Computed values

Task: estimate the AM05 result for trigonal RuCu3Al6 (space group No. 156).
Answer: energy of formation -0.3 eV per atom

Task: estimate the r2SCAN+D3(BJ) result for orthorhombic TiMo3Se6Te2 (space group No. 44) (+0.75% biaxial strain in the (010) plane).
Answer: lattice constant a 3.417 Å, lattice constant b 26.18 Å, lattice constant c 5.962 Å, density 6.629 g/cm³, mean distance to the nearest neighbour 2.568 Å and shortest distance from Ti to its first shell of neighbours 2.543 Å

Task: estimate the DFT (PBEsol) result for trigonal ZrCr2SiC4 (space group No. 156).
Answer: volume 11 Å³ per atom

Task: estimate the DFT (r2SCAN) result for trigonal GaAl2Sb3 (space group No. 156).
Answer: energy of formation -0.2 eV per atom

Q: What does rev-vdW-DF2 give for Mg4Ti4FeRu3Ni4 (space group P-43m) (remark: doubtful: it includes the strain energy of another functional's geometry)?
A: The energy of formation is -0.3 eV per atom.

Q: What does PET-OMat-S (machine-learned potential) give for tetragonal ZrFeGa5 (space group No. 123)?
A: The shear modulus (Hill average) is 62.49 GPa, the Young's modulus (Hill average) is 155.9 GPa, the elastic constant C11 is 193.1 GPa, the elastic constant C12 is 47.13 GPa, the elastic constant C13 is 62.01 GPa and the elastic constant C33 is 200.5 GPa.

Q: What does DFT (PBEsol) give for LaTaN2O (space group Fmmm) (-0.75% biaxial strain in the (001) plane)?
A: The mean electron mass is 0.35 electron masses.

Q: What does DFT (LDA) give for RhSeSO8 (space group Cm)?
A: The net moment is 0.1 μB per atom.

Task: estimate the hybrid DFT (HSE06) result for tetragonal LiInGeS4 (space group No. 82).
Answer: calculated smallest direct gap 3.758 eV

Measurements on Cr3Ir (Pm-3n) at ambient pressure find a volume of 12.71 Å³/atom (diffraction).
Task: estimate the DFT (LDA) result for Cr3Ir (space group Pm-3n) (at 10 GPa).
Answer: volume 11 Å³ per atom

Q: What does DFT (r2SCAN) give for trigonal Li2SnF6 (space group No. 162)?
A: The calculated band gap is 6.2 eV.

Q: What does mBEEF give for tetragonal InRhCo2C (space group No. 123) (on the lattice of MgRhCo2C)?
A: The net moment is 0.5 μB per atom.

Task: estimate the DFT (r2SCAN) result for trigonal Ni2CuIn2 (space group No. 156).
Answer: volume 16 Å³ per atom

Task: estimate the DFT (LDA) result for tetragonal Fe3InCd2 (space group No. 123).
Answer: energy of formation 0.4 eV per atom

Task: estimate the DFT (PBEsol) result for orthorhombic Ta3HfO8 (space group No. 65).
Answer: volume 10 Å³ per atom

Q: What does hybrid DFT (HSE06) give for orthorhombic Sc2GaSb (space group No. 63) (-2.4% uniaxial strain along [001])?
A: The calculated band gap is 0.0 eV.

Q: What does r2SCAN+rVV10 give for cubic TaTe2 (space group No. 205)?
A: The energy of formation is 0.0 eV per atom.

In the lab, Li2ZnGeS4 (β, monoclinic, Pc) shows a band gap of 3.49 eV.
Q: What does PBEsol+D3 give for orthorhombic Li2ZnGeS4 (space group No. 39)?
A: The calculated band gap is 2.6 eV.

Task: estimate the hybrid DFT (HSE06) result for tetragonal Ca2Rh (space group No. 139).
Answer: energy of formation -0.4 eV per atom

Q: What does TM give for Y2Co5P2 (space group P4/mmm)?
A: The net moment is 0.1 μB per atom.

Task: estimate the MGGAC result for NiPdSn8 (space group C222).
Answer: calculated band gap 0.0 eV

Task: estimate the hybrid DFT (HSE06) result for rhombohedral RaPtCl6 (space group No. 166) (+1.5% biaxial strain in the (0001) plane).
Answer: onset of strong absorption (10 per μm) 3.619 eV, reflectance at 589 nm 11.97 %, refractive index at 589 nm 2.058, extinction coefficient at 589 nm 0.000, refractive index at 193 nm 1.619 and extinction coefficient at 193 nm 0.703

Q: What does hybrid DFT (HSE06) give for orthorhombic MoN (space group No. 62) (-2.4% uniaxial strain along [001])?
A: The density of states within about 0.2 eV of the Fermi level is 0.256 states/eV per atom.

Q: What does vdW-DF-cx give for C14H14N4O4 (space group P-1) (+3% biaxial strain in the (100) plane)?
A: The calculated smallest direct gap is 1.614 eV.

Task: estimate the PET-OMat-S (machine-learned potential) result for InGaZnO4 (space group R3m) (-3% biaxial strain in the (11-20) plane).
Answer: volume 12 Å³ per atom

Task: estimate the HISS result for octafluoronaphthalene (C10F8) (+2.4% uniaxial strain along [010], other dimensions held).
Answer: calculated smallest direct gap 4.310 eV

Q: What does hybrid DFT (HSE06) give for trigonal V2MoSe2Te4 (space group No. 156) (on the lattice of Nb2MoSe2Te4)?
A: The calculated band gap is 0.4 eV.

When unstrained Cu4O3 (I41/amd) is measured, the volume is 12.09 Å³/atom (diffraction).
Task: estimate the CHGNet 0.3.0 (machine-learned potential) result for tetragonal Cu4O3 (space group No. 141) (-2.4% biaxial strain in the (110) plane).
Answer: volume 12 Å³ per atom

Q: What does DFT (LDA) give for cubic SrPtF6 (space group No. 225) (+4.5% biaxial strain in the (001) plane, other dimensions held) (remark: doubtful)?
A: The mean electron mass is 1.55 electron masses.

Q: What does DFT (PBEsol) give for tetragonal CrPt4Ag3 (space group No. 139)?
A: The volume is 15 Å³ per atom.

Measurements on C5BCl2MnO5 (Fdd2) find a volume of 17.30 Å³/atom (173 K, diffraction).
Task: estimate the r2SCAN+rVV10 result for orthorhombic C5BCl2MnO5 (space group No. 43).
Answer: volume 16 Å³ per atom

Q: What does rev-vdW-DF2 give for Se3S2 (space group Cc)?
A: The lattice constant a is 8.867 Å, the lattice constant b is 13.10 Å, the lattice constant c is 6.021 Å, the density is 3.171 g/cm³, the mean distance to the nearest neighbour is 2.204 Å and the β of the conventional cell is 115.6 °.